Simulation summary

LDA+SOC gives a two-dimensional crystal of trigonal Br1 Ge1 I1 (P3m1) (1 layer thick) (remark: doubtful) an electron affinity χ of 4.0 eV.

PBE gives the (11-20) surface of BaSi2 (P6/mmm) (8.1 Å film) a D(E) averaged from about 0.2 eV below to about 0.2 eV above EF of 0.295 states/eV per atom.

SevenNet-l3i5 (machine-learned potential) gives the (010) surface of orthorhombic cobalt boride (CoB) (Cmcm) (film 14.3 angstroms in thickness) a surface energy per unit area of 2.3 J m⁻².

PBEsol predicts that the (001) surface of HfTiO4 (P21) (5.0 Å film) has an ionization potential of 4.7 eV.

r2SCAN gives CSi3 (R-3) a D(E) averaged from about 0.4 eV below to about 0.4 eV above EF of 0.129 states/eV per atom.

PBEsol gives a neutral vacant As site (VAs) in cubic As3 Ga4 Sb1 (P-43m) (32-atom host supercell, chemical potentials taken from the elemental phases) a defect formation enthalpy ΔHf of 2.7 eV.

rev-vdW-DF2 gives HfTa2Nb3N6 (Pm) a D(E) averaged from about 0.4 eV below to about 0.4 eV above EF of 0.280 states/eV per atom.

PBEsol gives the (100) surface of orthorhombic Al1 As2 Ga2 Sb1 (Pmn21) (film 4.1 angstroms in thickness) an electron affinity χ of 3.8 eV.

HSE06@PBE gives chalcopyrite CdGeP2 (I-42d) a calculated Eg^dir of 1.608 eV. Measurements on it find a band gap of 1.8 eV.

PBE predicts that neutral Te on the Pd site (TePd) in monoclinic Pd1 Pt1 Se2 Te2 (Pm) (supercell size: 24 atoms) has an average nearest-neighbor outward relaxation at the defect site of 0.241 Å and a largest host-atom relaxation distance of 0.299 Å.

PBEsol predicts that a (11-20) surface slab of Bi (thickness ≈ 12 Å) has a vacuum work function of 4.3 eV.

PBE gives the (001) surface of monoclinic tantalum phosphide (TaP4) (C2/c) (film 8.3 angstroms in thickness) (remark: doubtful: it includes the strain energy of another functional's geometry) a surface energy per unit area of 1.0 J m⁻².

PET-OMat-S (machine-learned potential) gives orthorhombic magnesium zinc oxide (MgZnO2) (Cmmm) a cell volume per atom of 13 A^3/atom.

PBE+D3(BJ) predicts that Bi substituting for S (BiS) in hexagonal Nb1 S1 Te1 (P-6m2) (1/8 substitution) has an a of 3.471 Å, a lattice constant c of 12.92 Å, an average distance from the dopant site to its 3 nearest neighbors of 2.921 Å and a volumetric strain based on volume per atom of 4.566 %.

MACE-MPA-0 (machine-learned potential) gives the (010) surface of monoclinic titanium platinum nickel silicide (Ti2PtNiSi2) (P21/m) (film 3.7 angstroms in thickness) a surface energy per unit area of 2.1 J m⁻².

LDA gives the (11-20) surface of rhombohedral tantalum niobium carbide (TaNbC2) (R-3m) (film 9.4 angstroms in thickness) a vacuum work function of 4.2 eV.